{"compound": "rock-salt lithium chloride", "space_group": "Fm-3m", "system": "(110) surface, 3.6 Å thick film", "method": "HSE06@PBE", "calculated Eg (direct) [eV]": 6.524, "lab value": "bulk LiCl (Fm-3m): band gap = 9.4 eV"}
{"compound": "SnCdNa2Se4", "space_group": "C2/m", "method": "revPBE", "calculated Eg (direct) [eV]": 0.393}
{"compound": "Al2GaInO6", "space_group": "P-3m1", "system": "(10-10) surface, 8.2 Å thick film", "method": "HSE06@PBE", "calculated Eg (direct) [eV]": 3.399}
{"compound": "chalcopyrite copper aluminium diselenide", "system": "(110) surface, 8.0 Å thick film", "method": "r2SCAN0", "calculated Eg (direct) [eV]": 3.619, "lab value": "bulk CuAlSe2 (I-42d): band gap = 2.67 eV (direct)"}
{"compound": "GaIn2As3", "space_group": "I-4m2", "system": "(100) surface, 4.2 Å thick film", "method": "GGA-PBEsol", "calculated Eg (direct) [eV]": 1.138}
{"compound": "SnPtSe4", "space_group": "C2/m", "method": "r2SCAN+rVV10", "calculated Eg (direct) [eV]": 1.213}
{"compound": "Na5Cl3I2", "space_group": "C2/m", "system": "(100) surface, 18.4 Å thick film", "method": "HSE06@PBE", "calculated Eg (direct) [eV]": 4.472}
{"compound": "scheelite-type NaO4I", "system": "(001) surface, 11.4 Å thick film", "method": "HSEsol", "calculated Eg (direct) [eV]": 4.019}
{"compound": "Cu2InAlO4", "space_group": "C2/m", "system": "(010) surface, 4.5 Å film", "method": "LDA", "calculated Eg (direct) [eV]": 0.509}
{"compound": "orthorhombic tridymite (SiO2)", "space_group": "C2221", "system": "(110) surface, 4.4 Å film", "method": "GGA-PBEsol", "calculated Eg (direct) [eV]": 5.432, "lab value": "bulk SiO2 (P42/mnm): optical gap = 8.75 eV (single crystal, 290 K, optical absorption threshold)"}
{"compound": "AgAlS2 (silver aluminum disulfide)", "space_group": "P3m1", "system": "(11-20) surface, 5.2 Å thick film", "method": "GGA-PBEsol", "calculated Eg (direct) [eV]": 1.135, "lab value": "bulk AgAlS2 (chalcopyrite, I-42d): band gap = 3.13 eV"}
{"compound": "GaIn3Se3S", "space_group": "Cm", "system": "sheet, 1 ML", "method": "PBE+D4", "calculated Eg (direct) [eV]": 1.825}
{"compound": "Sr2H3I", "space_group": "P-3m1", "system": "(11-20) surface, 10.6 Å film", "method": "HSE", "calculated Eg (direct) [eV]": 3.098}
{"compound": "AlBAs2", "space_group": "R3m", "system": "(11-20) surface, 7.4 Å film", "method": "PBE0@PBE", "calculated Eg (direct) [eV]": 2.357}
{"compound": "AgP2 (silver diphosphide)", "space_group": "P2_1/c", "system": "(001) surface, 10.7 Å thick film", "method": "HSE06+D3(BJ)", "remark": "doubtful: the step to a band edge, which was taken from another method's bands, may not hold here", "calculated Eg (direct) [eV]": 0.501}
{"compound": "GeBiSbTe4", "space_group": "R3m", "system": "sheet, 1 layer", "method": "HSE", "calculated Eg (direct) [eV]": 0.808, "lab value": "bulk GeBiSbTe4 (trigonal, R-3m): band gap = 0.2 eV"}
{"compound": "BN", "space_group": "P-6m2", "system": "sheet, 2 layers", "method": "HSE", "calculated Eg (direct) [eV]": 5.952, "lab value": "BN (hexagonal (layered), P63/mmc): smallest direct gap = 6.42 eV (film, 300 K, photocurrent excitation spectroscopy)"}
{"compound": "GaInS3", "space_group": "R32", "method": "GGA-PBEsol", "calculated Eg (direct) [eV]": 0.605, "lab value": "GaInS3 (P61): band gap = 2.73 eV (imaging spectroscopic ellipsometry)"}
{"compound": "Sb2Te3 (antimony tritelluride)", "space_group": "Pnma", "method": "LDA", "calculated Eg (direct) [eV]": 0.315}
{"compound": "NaCl (table salt)", "system": "(110) surface, 11.9 Å thick film", "method": "HSE06@PBE", "calculated Eg (direct) [eV]": 5.661, "lab value": "bulk NaCl (NaCl structure, Fm-3m): band gap = 8.5 eV (approximate value)"}
{"compound": "Pb5SSe2Te2", "space_group": "R3m", "method": "GGA-PBEsol", "calculated Eg (direct) [eV]": 0.380}
{"compound": "MoWS4", "space_group": "Pmmn", "method": "PBE0@PBE", "calculated Eg (direct) [eV]": 2.758, "lab value": "MoWS4 (alloy, P63/mmc): smallest direct gap = 1.92 eV (80 K, reflectance)"}
{"compound": "B3PAsSb", "space_group": "P3m1", "system": "(11-20) surface, 6.8 Å thick film", "method": "r²SCAN", "calculated Eg (direct) [eV]": 0.791}
{"compound": "ZrSSe", "space_group": "Cm", "system": "sheet, 1 ML", "method": "LDA", "calculated Eg (direct) [eV]": 0.743}
{"compound": "ScAlN2", "space_group": "P4/mmm", "system": "(110) surface, 17.2 Å film", "method": "GGA-PBEsol", "calculated Eg (direct) [eV]": 1.001}
{"compound": "Sn5ZnO6", "space_group": "Pm", "system": "sheet, 1 layer", "method": "LDA", "calculated Eg (direct) [eV]": 2.636}
{"compound": "CsBiF6 (cesium hexafluorobismuthate)", "space_group": "R-3", "system": "(11-20) surface, 4.1 Å thick film", "method": "GGA-PBE", "calculated Eg (direct) [eV]": 3.182}
{"compound": "CdSe (cadmium selenide)", "system": "(10-10) film, ca. 11 Å thick", "method": "r²SCAN", "calculated Eg (direct) [eV]": 1.559}
{"compound": "K2ClI", "space_group": "R-3m", "method": "SCAN", "calculated Eg (direct) [eV]": 4.622}
{"compound": "Sn3S2Se4", "space_group": "C2/m", "system": "sheet, thickness of 2 layers", "method": "HSE06@PBE", "calculated Eg (direct) [eV]": 1.525}
{"compound": "AlGa2AsSb2", "space_group": "Imm2", "system": "(100) surface, 8.6 Å thick film", "method": "HSE06@PBE", "calculated Eg (direct) [eV]": 1.077}
{"compound": "ZrTiO4 (zirconium titanate)", "space_group": "Pmn2_1", "system": "(100) surface, 3.9 Å thick film", "method": "HSE", "calculated Eg (direct) [eV]": 5.906, "lab value": "bulk ZrTiO4 (alloy, Pbcn): band gap = 3.65 eV (diffuse reflectance at room temperature)"}